Simulation summary

We ran DFT-r2SCAN on ZnScNb2N5 (P3m1) and found that its computed band gap Eg is 0.00 eV.

When HgCuS₄ (P4̄, No. 81) is calculated with r²SCAN+rVV10, the ρ_calc is 5.31 g/cm³ and the cohesive energy per atom is 2.92 eV atom⁻¹.

We ran DFT-r2SCAN on Nb₃U (P2₁/m, No. 11) (remark: the magnetic order is undecided) and found that its maximum local magnetic moment is 0.24 μB, its volume magnetization μ0M is 0.03 T, its magnitude of the spin polarization at the Fermi level is 0.00 % and its ferromagnetic stabilization energy relative to the lowest competing magnetic order is 1 meV per magnetic atom.

When AgPd₂Fe (P4/mmm, No. 123) (double counting: fixed, bands: r2scan, kelvin: 600) is calculated with r²SCAN+DMFT at 600 K with a fixed double counting, paramagnetic, the computed paramagnetic-phase band gap from dynamical mean-field theory is 0.0 eV, the maximum persistent local magnetic moment along one axis in the paramagnetic state (DMFT) is 2.99 μB and the largest unscreened (instantaneous) local moment along one axis within DMFT is 3.08 μB.

When BiAuSe2 (C2/m) is calculated with DFT-HSE06, the computed band gap Eg is 0.00 eV.

When InMg₂CuSe₄ (I4̄2m, No. 121) (light: 638, lifetime: 1, gap: HSE06, bands: semilocal) is calculated with AMSET (on r²SCAN's bands), the electron mobility in the cell is 381.7 cm²/(V s) and the hole mobility μp in the solar cell is 12.7 cm²/(V s).

We ran r²SCAN+rVV10 on GaKSe₂ (I4̄m2, No. 119) and found that its average volume per atom is 25.7 Å3/atom.

Experiment gives FeO (Fm-3m) an ordered moment of 4.03 μB (for Fe, for the composition Fe₀.₉₉O, at 8 K, by neutron diffraction, on a powder). We ran r²SCAN+U on FeO (I4̄m2, No. 119) and found that its maximum local magnetic moment is 3.30 μB, its volume magnetization μ0M is 0.00 T and its ferromagnetic stabilization energy relative to the lowest competing magnetic order is -127 meV per magnetic atom.

When TiCrSn4 (P6222) is calculated with DFT-r2SCAN, the average volume per atom is 21.8 Å3/atom.

We ran DFT-HSE06 on NiSO3·5H2O (P1) and found that its computed band gap Eg is 5.10 eV.

We ran r²SCAN+rVV10 on CuY₃As₂O₂ (P2₁/m, No. 11) and found that its average volume per atom is 17.9 Å3/atom.

We ran DFT-r2SCAN on CdCu₂O₄ (Fd3̄m, No. 227) and found that its enthalpy of formation is -0.78 eV atom⁻¹.